compound; symmetry; case; method; remark; result; experimental value
TiSiC2; R3m; -; PBEsol; -; bulk modulus B0 190 GPa; -
zinc-blende boron phosphide; F-43m; -; PET-OMAD-S (machine-learned potential); -; volume 11.5 Å³/atom; volume = 11.77 Å³/atom (diffraction)
trigonal barium disilicide; P-3m1; lattice parameters set to CaSi2 values; PBEsol; -; "average nearest-neighbor distance ⟨dNN⟩ 2.561 Å; mean distance d_avg of the 6 nearest atoms from the Ba site 3.122 Å"; -
cubic TaWTi2; F-43m; lattice parameters set to TaWMo2 values; SevenNet-l3i5 (machine-learned potential); without LO-TO splitting; ω_max(Γ) 223 1/cm; -
tetragonal ScGaAl2N4; P4mm; under uniaxial strain of -1% in the [001] direction; PBEsol; -; "unit cell dimension a 3.010 Å; unit cell dimension c 8.273 Å; density 4.978 g/cc; average nearest-neighbor distance ⟨dNN⟩ 2.001 Å; shortest Sc–X distance (X in the first shell) 2.129 Å; longest Sc–neighbour distance in the first coordination sphere 2.201 Å"; -
cubic ZnIn2; Fm-3m; -; r2SCAN; -; volume 23.3 Å³/atom; -
cubic potassium tantalum oxide; -; -4.5% axial strain along [001] at fixed cross-section; HSE06@PBE; -; calculated E_gap 3.94 eV; KTaO3 (Pm-3m): band gap = 3.6 eV (n-type)
w-aluminum nitride; -; under uniaxial strain of -2.25% in the [11-20] direction; PBEsol; -; bulk modulus B0 212 GPa; unstrained AlN (P63mc): bulk modulus = 211 GPa